Calculated properties

Formula	Space group	System	Theory	Remark	Result	observed
NaCdO2	R-3m, No. 166	-	r2SCAN	doubtful	density of states within about 0.4 eV of the Fermi level 0.928 states/eV per atom	-
In3As2Sb	I-4m2, No. 119	(100) surface plane, t_film = 8.9 Å	PW91	-	electron affinity 3.86 eV	-
PdAs2	I4/mmm, No. 139	neutral As_i defect, 27-atom simulation cell, As-rich chemical potentials	PET-OMAD-S (machine-learned potential)	doubtful: it includes the strain energy of another functional's geometry	formation energy 1.45 eV	-
PdAu	P4/nmm, No. 129	Cd_Pd defect, site fraction 1/16	LAK	doubtful	density of states within about 0.4 eV of the Fermi level 0.570 states/eV per atom	-
ordered Hf0.5Ti0.5Se2	C2/m, No. 12	free-standing 2D crystal, 1 ML	r2SCAN+D3(BJ)	-	mean distance to the nearest neighbour 2.589 Å; height between the outermost atoms 3.115 Å; lattice constant a 3.662 Å; lattice constant b 6.336 Å	-
CsK3Tl4O4	P1	-	r2SCAN	-	density 6.221 g/cm³; mean distance to the nearest neighbour 2.469 Å; lattice constant a 6.992 Å; lattice constant b 7.328 Å; lattice constant c 7.333 Å; mean distance from K to its 3 nearest neighbours 2.710 Å	-
NaZnSb	P4/nmm	(100) surface, 4.4 Å film	PBEsol	-	surface energy 0.41 J/m²	-
InSbNi2O6	R3, No. 146	-	LDA	not the ground state	largest spin moment on one atom 1.535 μB	ordered moment 1.89 μB (trigonal corundum-related Ni3TeO6 type, for Ni, 1.7 K, neutron powder diffraction)
BaSrTe2O6	Pm	-	PBEsol	doubtful	hole mass (harmonic mean over directions) 0.658 m_e	-
delta-WN	P-6m2	(11-20) surface, 8.6 Å film	WC	-	work function 4.56 eV	WN (phase not stated): work function 5 eV
La3YN4	Pm-3m, No. 221	-	AM05	-	volume 17.2 Å³ per atom	-
orthorhombic GeSe	-	free-standing 2D crystal, 4-layer	rev-vdW-DF2	-	electron affinity 3.91 eV	GeSe (Pnma): electron affinity 4.27 eV (ionisation energy less the band gap)
TiPtSi2	Pmn21, No. 31	(100) surface plane, t_film = 3.6 Å	PBE	doubtful: the gap is so narrow that the bands may be crossed or inverted	calculated band gap 0.04 eV	-
LaYP2O8	I-4m2, No. 119	-	PBEsol	-	density 4.535 g/cm³; mean distance to the nearest neighbour 1.690 Å; lattice constant a 7.056 Å; lattice constant c 6.144 Å; mean distance from Y to its 8 nearest neighbours 2.383 Å; mean distance from La to its 8 nearest neighbours 2.437 Å	-
NbWO4	Cmmm, No. 65	(010) surface plane, t_film = 3.6 Å	PBE	-	density of states within about 0.2 eV of the Fermi level 0.551 states/eV per atom	-
tetragonal Fe2B	-	(101) surface plane, t_film = 8.0 Å	PBEsol	-	mean distance to the nearest neighbour 2.063 Å; distance between the film's outermost nuclei 6.794 Å; shortest distance between two atoms 1.984 Å	-